DFT results

When the (11-20) surface plane of wurtzite gallium monophosphide (thickness t = 7.6 Å) is calculated with HSE06@PBE, the theoretical E_gap is 2.44 eV. Measurements on GaP (P63mc) find a band gap of 2.19 eV (nanostructure, film, 10 K, photoluminescence excitation).